Crystal, Symmetry, experiment, Functional, Result
GeNb2O6, C2/c, -, HSE06, theoretical Eg^dir 2.82 eV; theoretical SOC-corrected band gap 2.75 eV
CaMgF4, P21/c, -, HSE06, theoretical Eg^dir 9.59 eV
SrAu2S2, I41/amd, -, HSE06, theoretical Eg^dir 2.57 eV
Na2MgSiO4, Pc, -, HSE06, theoretical Eg^dir 5.75 eV
scheelite-type LuVO4, I41/a, "LuVO4 (I41/amd): band gap = 3.79 eV (normal-incidence reflectance maximum), band gap = 3.87 eV (luminescence excitation spectra)", HSE06, theoretical Eg^dir 4.18 eV; theoretical SOC-corrected band gap 4.17 eV
Hf3SnO8, P2, -, HSE06, theoretical Eg^dir 5.70 eV
MgB4, Pnma, -, HSE06, theoretical Eg^dir 1.11 eV
KCa2Nb3O10, P21/m, optical gap = 3.5 eV (at an unstated temperature), HSE06, theoretical Eg^dir 3.50 eV; D_calc 4.19 g/cm³; decomposition energy (negative if stable) -3 meV/atom